According to DD-r²SCANH with spin-orbit coupling, Sr2O2F2 (space group C2/m) has a calculated band gap of 7.59 eV.
According to DFT-r2SCAN, NaInTe2 (space group Ibam) (no spin) has a volume of 32.1 Å³/atom. Measurements on NaInTe2 (I4/mcm) find a volume of 31.53 Å³/atom (diffraction).